DFT results

When PSe2 (C2) is calculated with HSE06+D3, the volumetric mass density is 3.786 g/cm^3, the average nearest-neighbor distance is 2.269 angstrom, the a-axis length is 14.63 angstrom, the b is 4.393 angstrom, the c is 12.14 angstrom and the conventional-cell β is 121.8 degrees. We ran DFT-PBEsol on tetragonal Ba2ZrHfO6 (P4/mmm, no. 123) and found that its volumetric mass density is 7.362 g/cm^3, its average nearest-neighbor distance is 2.249 angstrom, its a-axis length is 4.164 angstrom, its c is 8.330 angstrom and its average of the 6 shortest interatomic distances from the Hf site is 2.077 angstrom. We ran DFT (r2SCAN) on cubic double perovskite Sr2CrReO6 (remark: doubtful) and found that its volumetric mass density is 7.035 g/cm^3, its average nearest-neighbor distance is 2.121 angstrom, its a-axis length is 7.835 angstrom and its average of the 6 shortest interatomic distances from the Cr site is 1.958 angstrom. Measurements on it find a = 7.815 Å (powder, X-ray diffraction). We ran hybrid DFT (HSE06) on Li3AgH4Se4 (P2) and found that its volumetric mass density is 3.271 g/cm^3, its average nearest-neighbor distance is 1.856 angstrom, its a-axis length is 5.981 angstrom, its b is 5.942 angstrom, its c is 6.413 angstrom and its conventional-cell β is 92.30 degrees.